YbCs<sub>2</sub>Cl<sub>4</sub> (space group I4/mmm), at 1.5 GPa / DFT-PBEsol / cell volume per atom 32.3 A^3/atom
ordered In<sub>0.8</sub>Al<sub>0.2</sub>P (space group I-4m2) / PET-OMat-S (machine-learned potential) / cell volume per atom 25.2 A^3/atom
Y<sub>2</sub>O<sub>2</sub>Te (space group P-3m1) / DFT-PBEsol / cell volume per atom 18.4 A^3/atom
PtNO<sub>2</sub>F<sub>6</sub> (space group Cmmm) / r2SCAN+D3(BJ) / cell volume per atom 12.7 A^3/atom
CdAlAsSe (space group R3m) / PET-OMat-S (machine-learned potential) / cell volume per atom 26.2 A^3/atom
LaFBrI (space group R3m) / BEEF-vdW / cell volume per atom 31.6 A^3/atom
Bi3AlTe6 (space group No. 160) / r2SCAN+D3(BJ) / cell volume per atom 33.0 A^3/atom
TiGe2 (space group P6222) / vdW-DF3-opt1 / cell volume per atom 15.6 A^3/atom [experiment: TiGe2 (Fddd): volume = 15.97 Å³/atom (diffraction)]